Simulation summary

compound & symmetry & system & functional & result & measured \\
\hline
alpha-PbO2-type GeO$_{2}$ & - & (100)-oriented surface, 8.7 Å thin film & PBEsol & mean distance to the nearest neighbour 1.845 Å; distance between the film's outermost nuclei 8.545 Å; shortest distance between two atoms 1.786 Å & - \\
ScZrTiTaO$_{8}$ & No. 82 & - & SevenNet-l3i5+D3(BJ) (machine-learned potential) & elastic constant C11 350.2 GPa; elastic constant C12 144.9 GPa; elastic constant C13 127.7 GPa; elastic constant C33 326.1 GPa; elastic constant C44 29.83 GPa; highest zone-centre vibration of the computed cell 752.7 cm⁻¹ & - \\
MnS & R-3m & neutral S interstitial, 28-atom cell & PBEsol & net spin moment of the cell 0.000 μB; largest spin moment on one atom 3.852 μB & - \\
β-MoGe$_{2}$ & - & biaxially strained by +1% in the (001) plane & PBEsol & lattice constant a 3.332 Å; lattice constant c 8.150 Å & unstrained MoGe2 (β, I4/mmm): a = 3.313, c = 8.195 Å (X-ray diffraction) \\
Ta$_{3}$B$_{4}$ & No. 71 & - & MS2 & density of states within about 0.4 eV of the Fermi level 0.274 states/eV per atom & - \\
Fe$_{3}$Ni$_{2}$ & No. 139 & - & PET-OMat-S (machine-learned potential) & volume 11.3 Å³/atom & - \\
RhPt & No. 123 & - & PBE & lattice constant a 2.762 Å; lattice constant c 3.888 Å & - \\
S & No. 65 & (001)-oriented surface, 12.9 Å thin film & r2SCAN & density of states within about 0.2 eV of the Fermi level 0.443 states/eV per atom & - \\
ordered Na$_{0.5}$Li$_{0.5}$Cl & No. 123 & (110)-oriented surface, 8.1 Å thin film & HSE06 & calculated band gap 6.55 eV & - \\
ordered Sn$_{0.5}$Ge$_{0.5}$ & No. 44 & As incorporated on the Ge sublattice (site 3 of 5), substituted fraction x = 1/15 & MACE-MPA-0 (machine-learned potential) & substitution energy 0.00 eV & - \\
ordered In$_{0.5}$Ga$_{0.5}$N & No. 115 & neutral N self-interstitial, 32 atoms/cell & PBEsol & largest shift of a host atom 0.730 Å & - \\
NbC & Immm & - & PBEsol & volume 11.0 Å³/atom & NbC (Fm-3m): volume 11.16 Å³/atom (diffraction) \\